Compound; Space group; Case; Method; Remark; Highest-frequency Γ mode without LO–TO splitting [cm^-1]; lab value
Al4P2NSb; Pmm2; -; PBE; without LO-TO splitting; 615; -
WC-type NbN; P-6m2; +1.5% biaxial strain in the (0001) plane; PBEsol; without LO-TO splitting; 530; -
CsCl-type RbI; -; -; PBEsol; without LO-TO splitting; 62; RbI (Fm-3m): highest zone-centre phonon = 76 cm⁻¹ (film, far-infrared transmission)
Na3P; Fm-3m, no. 225; -; PW91; without LO-TO splitting; 203; -
HfVN2; P-6m2, no. 187; -; PET-OMAD-S (machine-learned potential); without LO-TO splitting; 676; -
NiO; P42/mmc, no. 131; -; LDA; without LO-TO splitting; 695; NiO (R-3m): highest zone-centre phonon = 398.6 cm⁻¹ (295 K, infrared reflectivity)
CoNiSi4; P4/mmm, no. 123; under uniaxial strain of -2% in the [001] direction; PET-OMat-S (machine-learned potential); without LO-TO splitting; 404; -
YPtSn2; P4/mmm, no. 123; -; PBE; without LO-TO splitting; 198; -